Computed values

Rh<sub>9</sub>Te<sub>2</sub> [P-3, trigonal], NSP calculation / DFT-r2SCAN / atomic volume 19 Å³ per atom
NaMgScBr<sub>6</sub> [Fdd2, orthorhombic] / r2SCAN+rVV10 / atomic volume 29 Å³ per atom
AuBi<sub>2</sub>Te<sub>5</sub> [R-3m] / r2SCAN+rVV10 / atomic volume 31 Å³ per atom
TbAcNi<sub>2</sub>Si<sub>4</sub> [Amm2, orthorhombic] / DFT-r2SCAN / atomic volume 18 Å³ per atom
Hf<sub>3</sub>Ru<sub>2</sub>Au<sub>4</sub> [I4/mmm, tetragonal] / DFT-r2SCAN / atomic volume 18 Å³ per atom
BaBe2O3 [R3] / r2SCAN+rVV10 / atomic volume 12 Å³ per atom
ScNiSi2 [Cmcm] / DFT-r2SCAN / atomic volume 15 Å³ per atom
La2ScInO6 [R3] / DFT-r2SCAN / atomic volume 14 Å³ per atom
Cu2TiGeS4 [Cm] / DFT-r2SCAN / atomic volume 17 Å³ per atom
rock-salt scandium monoarsenide [Fm-3m, cubic] / r2SCAN+rVV10 / atomic volume 20 Å³ per atom; vs experiment: volume 20.39 Å³/atom (diffraction)
Mg<sub>3</sub>AlP<sub>3</sub> [R3m, rhombohedral] / DFT-r2SCAN / atomic volume 22 Å³ per atom
NaInI2 [R-3m] / DFT-r2SCAN / atomic volume 38 Å³ per atom
Mg<sub>3</sub>InP<sub>3</sub> [P2<sub>1</sub>/c, monoclinic] / DFT-r2SCAN / atomic volume 23 Å³ per atom
Cs<sub>3</sub>YF<sub>6</sub> [Fm-3m, cubic] / DFT-r2SCAN / atomic volume 24 Å³ per atom; vs experiment: Cs3YF6 (I4/mmm): volume 23.21 Å³/atom (diffraction)
distrontium diphosphate [Pnma, orthorhombic] / DFT-r2SCAN / atomic volume 14 Å³ per atom; vs experiment: volume 14.34 Å³/atom (diffraction)
InCl [P4/nmm] / r2SCAN+rVV10 / atomic volume 28 Å³ per atom; vs experiment: InCl (P213): volume 29.56 Å³/atom (diffraction)
Ca2ErCu3 [Amm2] / DFT-r2SCAN / atomic volume 23 Å³ per atom
Mg(CN)<sub>2</sub> [P-43m, cubic] / DFT-r2SCAN / atomic volume 24 Å³ per atom
InTiO<sub>2</sub>(AsO<sub>4</sub>) [P-1, triclinic] / DFT-r2SCAN / atomic volume 13 Å³ per atom
Y<sub>2</sub>NBr<sub>2</sub> [P-3m1, trigonal], NSP calculation / rev-vdW-DF2 / atomic volume 22 Å³ per atom
BaZrTeO<sub>6</sub> [P312, trigonal] / DFT-r2SCAN / atomic volume 16 Å³ per atom
CeFe2Ge2 [#139] / DFT-r2SCAN / atomic volume 18 Å³ per atom
LaSBr [P21/c] / r2SCAN+D4 / atomic volume 30 Å³ per atom
Lu<sub>4</sub>Pd<sub>3</sub> [I4/mmm, tetragonal] / DFT-r2SCAN / atomic volume 22 Å³ per atom
CsAcTe<sub>2</sub> [R-3m, rhombohedral] / r2SCAN+rVV10 / atomic volume 46 Å³ per atom
Ra<sub>2</sub>BaZrO<sub>5</sub> [P4mm, tetragonal] / DFT-r2SCAN / atomic volume 19 Å³ per atom
NaAlTe2 [I4/mcm] / r2SCAN+rVV10 / atomic volume 29 Å³ per atom
ThRh [Pm-3m] / r2SCAN+rVV10 / atomic volume 22 Å³ per atom
Hf<sub>6</sub>Ti<sub>5</sub>N<sub>12</sub> [R-3m, rhombohedral] / DFT-r2SCAN / atomic volume 11 Å³ per atom
Pb<sub>2</sub>PtRhCs [Cccm] / DFT-PBE / atomic volume 31 Å³ per atom
ZrBiH [P-6m2, hexagonal] / r2SCAN+rVV10 / atomic volume 17 Å³ per atom
Zr<sub>8</sub>Ir<sub>8</sub>Ge<sub>8</sub>O [Cm, monoclinic], NSP calculation / DFT-r2SCAN / atomic volume 16 Å³ per atom